First-principles data

- beta-silicon nitride (P63/m, no. 176), +3% shear strain between [1-100] and [11-20]: GFN1-xTB (tight binding) calculated band gap 4.85 eV [measured: unstrained Si3N4 (amorphous): band gap 5.0 eV (approximate value)]
- ZrTi3Si4 (Pm, no. 6), +1% biaxial strain in the (001) plane: PBE calculated band gap 0.00 eV
- CoPt2NiSi4 (Pm), +4.5% biaxial strain in the (001) plane, other dimensions held: r2SCAN calculated band gap 0.00 eV
- SnSi4Ge5 (Cm, no. 8), +1.6% uniaxial strain along [001]: HSE06 (remark: doubtful: the k-points may have missed a band edge, or a crossing of bands) calculated band gap 0.91 eV
- wurtzite indium antimonide (P63mc, no. 186), -1% biaxial strain in the (10-10) plane: PBE calculated band gap 0.00 eV [measured: unstrained InSb (zincblende, F-43m): band gap 0.18 eV (298 K)]
- zirconium titanate (I-4m2, no. 119), +2% biaxial strain in the (001) plane: GW (G0W0 from PBE) calculated band gap 3.62 eV [measured: unstrained ZrTiO4 (alloy, Pbcn): band gap 3.65 eV (diffuse reflectance at room temperature)]
- Ga3AlAs4 (Pmm2, no. 25): HSE06@PBE calculated band gap 1.51 eV [measured: Ga0.75Al0.25As (alloy, F-43m): band gap 1.81 eV (film, 300 K, direct, reflectivity)]
- tetragonal perovskite barium titanate: GW (G0W0 from PBE) calculated band gap 3.29 eV [measured: band gap 3.2 eV (tetragonal)]
- MoV3Se8 (C2/m, no. 12), -0.8% biaxial strain in the (001) plane: LDA calculated band gap 0.00 eV
- Sn2S3Se (P3m1, no. 156): HSE06@PBE calculated band gap 1.24 eV
- In2Sn5 (C2/m, no. 12): PBE calculated band gap 0.00 eV
- In4AlP4As (Imm2), on the lattice of Ga4AlP4As: PBEsol calculated band gap 1.11 eV